Calculated properties

DFT (LDA) run on Ti5In6 (No. 71) finished: density of states N(E) averaged over approximately EF ± 0.4 eV = 0.903 states/eV per atom
DFT-PBEsol run on PdFeOTe (P4/nmm), (101) surface, 7.0 Å film finished: E_vac − EF = 4.6 eV
DFT-r2SCAN run on Pt2CuAl3 (No. 115), cadmium incorporated on the aluminum sublattice (next to 4 Pt), 1/12 substitution finished: unit cell dimension a = 4.190 Å, c-axis lattice parameter = 11.64 Å, average distance from the dopant site to its 4 nearest neighbors = 2.680 Å, volumetric strain based on volume per atom = 1.620 %
DFT-PBEsol run on Zn3Ga2Si3N8 (No. 35), neutral nitrogen vacancy (next to 1 Ga, 1 Si and 2 Zn), relative to the pure elements, supercell of 32 atoms finished: formation enthalpy = 2.9 eV
DFT-HSE06 run on Cr4AuGaC2(11-20) surface (No. 187), slab thickness = 5.7 Å (remark: doubtful) finished: E_vac − EF = 4.3 eV
PET-OMat-S (machine-learned potential) run on LaYSc2Zn2In2 (No. 115) finished: incompressibility = 57 GPa
SG4 run on TaMo3Se7Te (No. 156), neutral selenium-on-molybdenum antisite (site 2 of 3), relative to the pure elements, supercell of 36 atoms (remark: doubtful: it includes the strain energy of another functional's geometry) finished: formation enthalpy = 4.2 eV
DFT-HSE06 run on Hf2TiInC (No. 10), sodium incorporated on the hafnium sublattice, 1/12 substitution finished: density of states N(E) averaged over approximately EF ± 0.4 eV = 0.456 states/eV per atom
r2SCAN+SOC run on Rh4Pt5Zn(110) surface (No. 123), slab thickness = 7.7 Å (remark: doubtful: it includes the strain energy of another functional's geometry) finished: surface energy per unit area = 2.2 J/m^2
r2SCAN+D3(BJ) run on ZrTa2 (No. 194) finished: density of states N(E) averaged over approximately EF ± 0.4 eV = 1.418 states/eV per atom
optB88-vdW run on BaO3 (Aea2), (010) surface, 7.1 Å film finished: IP = 4.7 eV
DFT-r2SCAN run on titanium(IV) sulfide (No. 141), tin incorporated on the titanium sublattice, 1/8 substitution finished: unit cell dimension a = 7.019 Å, c-axis lattice parameter = 9.897 Å, average distance from the dopant site to its 6 nearest neighbors = 2.552 Å, volumetric strain based on volume per atom = 3.258 %
DFT-PBEsol run on BaDy2NiO5 (Immm) finished: volume = 13 A^3/atom; vs experiment: volume 13.75 Å³/atom (diffraction)
MACE-MPA-0 (machine-learned potential) run on Tl2HgSiSe4 (I-42m), (100) surface, 11.9 Å film finished: surface energy per unit area = 0.1 J/m^2
PBEsol+D3(BJ) run on BaBi2O4 (No. 166), 2D sheet, 1 monolayer finished: IP = 4.6 eV
r2SCAN+SOC run on ZrInTe (I4/mmm), (100) surface, 6.0 Å film finished: theoretical band gap = 0.0 eV